Computed values

IrCu in P-6m2 by r2SCAN -> atomic volume 13.2 Å3/atom
zinc-blende indium monophosphide by GFN1-xTB (tight binding) -> atomic volume 26.7 Å3/atom; vs measured: volume 25.41 Å³/atom (diffraction)
Ge2SbScTe5 in P3m1, no. 156 by rVV10 -> atomic volume 30.5 Å3/atom
2H-SnS2 in P-3m1, +1.6% biaxial strain in the (0001) plane by PBE+D3(BJ) -> atomic volume 22.9 Å3/atom
rock-salt gallium(III) antimonide by PET-MAD-S 1.6 (machine-learned potential) -> atomic volume 23.6 Å3/atom
CdPbTe2 in P3m1, no. 156 by PBE -> atomic volume 41.6 Å3/atom
HfO6SnSr2 in Fm-3m, no. 225 by r2SCAN -> atomic volume 13.6 Å3/atom
Co3Mo in P-6m2, no. 187 by PBE -> atomic volume 12.2 Å3/atom; vs measured: Co3Mo (P63/mmc): volume 11.69 Å³/atom (diffraction)
ScAlN2 in P-3m1 by PET-OMAD-S (machine-learned potential) -> atomic volume 9.7 Å3/atom
BaCl2 in Pnma by PBEsol -> atomic volume 28.2 Å3/atom; vs measured: volume 29.24 Å³/atom (diffraction)
aluminum(III) oxide in R3m, no. 160 by r²SCAN+SOC -> atomic volume 9.0 Å3/atom; vs measured: Al2O3 (R-3c): volume 8.50 Å³/atom (diffraction)
HfO8Si2Sn in I-4m2, no. 119 by PBE -> atomic volume 11.0 Å3/atom
Ga4TeSe2S in P3m1 by PBE+D3(BJ) -> atomic volume 24.9 Å3/atom
hafnium titanate in Pmmm, no. 47 by PBEsol -> atomic volume 11.4 Å3/atom
Ba4BiSb in I4mm, no. 107, -1.6% biaxial strain in the (001) plane by LDA -> atomic volume 39.2 Å3/atom
Mg5Se6Zn in R3, no. 146 by SevenNet-l3i5 (machine-learned potential) -> atomic volume 26.5 Å3/atom
CaF4Sr in Imma, no. 74 by LDA -> atomic volume 14.0 Å3/atom
Li2FeNiO4 in I-4m2, +1.6% biaxial strain in the (110) plane by PBEsol -> atomic volume 8.3 Å3/atom
rhombohedral germanium(II) selenide, +2% biaxial strain in the (0001) plane by PBEsol -> atomic volume 22.2 Å3/atom; vs measured: unstrained GeSe (Pnma): volume 22.57 Å³/atom (diffraction)
N2TiZr in C2/m, no. 12 by r2SCAN -> atomic volume 10.9 Å3/atom
Al2Se2ClBr in Pmm2, -2.4% biaxial strain in the (001) plane by PBEsol+D3(BJ) -> atomic volume 20.6 Å3/atom
GeO8Si3 in C2, no. 5 by SevenNet-l3i5 (machine-learned potential) -> atomic volume 15.4 Å3/atom
As2In5P2Sb in Imm2, no. 44, +1.5% biaxial strain in the (001) plane by PBE -> atomic volume 29.9 Å3/atom
β-Ge3N4 in P63/m, +3% uniaxial strain along [0001] by SevenNet-l3i5+D3(BJ) (machine-learned potential) -> atomic volume 12.7 Å3/atom